DFT-PBE gives Al5P3Sb2 in #160 an effective mass of electrons of 0.36 m0. MS2 gives indium pyrosilicate in #12 a theoretical minimum direct band gap of 3.275 eV. GFN1-xTB (tight binding) predicts that Si5GeN8 in #6 (-3% biaxial strain in the (001) plane) has an average volume per atom of 11.2 Å^3/atom. MACE-MPA-0 (machine-learned potential) predicts that SnSi3O8 in #12 (+3% shear strain between [100] and [010]) has a strain energy of 4.499 meV/atom and a shearing stress of 5.274 GPa. DFT-PBEsol predicts that cinnabar-type mercuric telluride has a lowest Γ-point phonon frequency excluding acoustic modes (imaginary reported as negative) of 20.67 cm-1. PET-OMAD-S (machine-learned potential) gives ScGa2In3N6 in #156 an E_form of -0.44 eV per atom. DFT-HSE06 gives K2TaNbO6 in Amm2 (+1.5% biaxial strain in the (001) plane, other dimensions held) a theoretical band gap of 2.99 eV. In the lab, unstrained KTa0.5Nb0.5O3 (alloy) shows a band gap of 3.6 eV. PET-OMat-S (machine-learned potential) predicts that AlGaInP3 in #156 (-1% biaxial strain in the (0001) plane) has an average volume per atom of 22.3 Å^3/atom. PET-OMat-S (machine-learned potential) predicts that Ir4SiPd in #187 has a lowest Γ-point phonon frequency excluding acoustic modes (imaginary reported as negative) of -72.93 cm-1. GFN1-xTB (tight binding) gives GaAlP2 in P3m1 (P3m1 order with 12% unlike pairs) an average volume per atom of 21.9 Å^3/atom. MACE-MPA-0 (machine-learned potential) predicts that AlGa5N3Sb3 in #6 has a bulk modulus of 23 GPa. DFT-PBEsol predicts that tetragonal barium dioxide in #139 (+2% uniaxial strain along [100]) has a static relative permittivity of 16.8. As measured, unstrained BaO2 (I4/mmm) has a static permittivity of 10.7 (298 K, at 2 MHz). DFT-PBE gives cubic scandium mononitride (remark: without LO-TO splitting) a highest Γ-point phonon frequency of 282 cm-1. Experimentally, ScN (Fm-3m) has a highest zone-centre phonon of 340.7 cm⁻¹ (film, spectroscopic ellipsometry). PBE+U gives VTl3Li2F9 in #26 a lattice parameter a of 7.440 angstrom, a b lattice parameter of 11.27 angstrom and a unit-cell edge length c of 6.013 angstrom. DFT-PBEsol gives awaruite (FeNi3) a N(E) within ~0.2 eV of E_F of 0.758 states/eV per atom, a spin polarisation of the electronic states near the Fermi level of -58.88 %, an arithmetic mean of the Voigt and Reuss shear moduli of 106.8 GPa, a Young's modulus (Voigt–Reuss–Hill average) of 276.3 GPa, an elastic modulus C11 of 312.7 GPa and an elastic modulus C12 of 177.1 GPa. In experiments on it, the C11 is 246 GPa (298 K) and the C12 is 148 GPa (298 K). GFN1-xTB (tight binding) gives WNbS2Se2 in #156 (-2.4% biaxial strain in the (0001) plane, other dimensions held) a N(E) within ~0.2 eV of E_F of 0.750 states/eV per atom, a strain energy of 11.03 meV/atom and an average of the two in-plane principal stresses (tension taken as positive) of -4.398 GPa. HSE06@PBE gives Li2TeO4 in Cmcm a theoretical band gap of 3.83 eV. LDA (VWN) gives Ge2SSe in #31 an effective mass of electrons of 0.27 m0. DFT (LDA) predicts that RuHfSr2O6 in #123 has a total magnetic moment per atom of 0.00 μ_B/atom. DFT-PBE gives RuNiGe2 in P4/mmm (+3% biaxial strain in the (001) plane) an average volume per atom of 13.9 Å^3/atom. DFT-PBE gives NbTiPb2O6 in #123 (-2.25% biaxial strain in the (001) plane) an ε_⊥ (normal to the (001) plane) of 1.821 %. PBE+D3(BJ) gives Ga7InSe4S4 in #8 (-2% uniaxial strain along [010]) a ⟨ε_⊥⟩ of 0.410 %. DFT-r2SCAN predicts that Pb5Se3Te2 in #12 (-1.6% biaxial strain in the (0001) plane) has a strain energy of 3.655 meV/atom and an average of the two in-plane principal stresses (tension taken as positive) of -1.156 GPa. revPBE+D3(BJ) predicts that elemental selenium in #152 (-0.75% biaxial strain in the (0001) plane) has a strain energy of 0.299 meV/atom and an average of the two in-plane principal stresses (tension taken as positive) of -0.236 GPa. DFT-r2SCAN gives Ga3P2Sb in P3m1 (-3% biaxial strain in the (0001) plane) an ε_⊥ (normal to the (0001) plane) of 1.334 %. DFT-PBE gives 2H-germanium (+2.4% uniaxial strain along [11-20]) an average volume per atom of 24.5 Å^3/atom. As measured, unstrained Ge (Fd-3m) has a volume of 22.64 Å³/atom (298 K, diffraction). DFT-PBEsol predicts that Ir4SiGe3 in #6 (on the lattice of Ni4SiGe3) has a N(E) within ~0.2 eV of E_F of 0.496 states/eV per atom. DFT-r2SCAN predicts that defect chalcopyrite CdAl2S4 in I-4 (+1.2% biaxial strain in the (110) plane) has an average volume per atom of 23.1 Å^3/atom. In the lab, unstrained CdAl2S4 (I-4) shows a volume of 22.82 Å³/atom (diffraction). DFT-PBE predicts that RhFe3 in #225 (remark: doubtful: it includes the strain energy of another functional's geometry) has an E_form of -0.03 eV per atom. DFT-PBEsol gives IrRu in #187 (-3.6% biaxial strain in the (0001) plane) a N(E) within ~0.2 eV of E_F of 0.938 states/eV per atom, a mean Fermi speed of 5.711 10⁵ m/s and an average of the two in-plane principal stresses (tension taken as positive) of -33.68 GPa. SevenNet-l3i5 (machine-learned potential) predicts that spinel cadmium thiochromite in #227 has an average volume per atom of 19.7 Å^3/atom. Experiment gives CdCr2S4 (Fd-3m) a volume of 19.05 Å³/atom (diffraction). DFT-PBE gives CrZrSi in #62 an E_form of -0.60 eV per atom.